{"compound": "FeRh2Cd", "space_group": "Fm-3m", "method": "r²SCAN", "average volume per atom [Å³/atom]": 14.8}
{"compound": "Cs2NaSb", "space_group": "F-43m", "method": "r²SCAN+rVV10", "average volume per atom [Å³/atom]": 39.8}
{"compound": "Li3Mn4O7", "space_group": "R3", "method": "r²SCAN+U", "average volume per atom [Å³/atom]": 9.2}
{"compound": "TlI", "space_group": "R3m", "method": "r²SCAN+rVV10", "average volume per atom [Å³/atom]": 44.9, "observed": "TlI (Pm-3m): volume 36.99 Å³/atom (diffraction)"}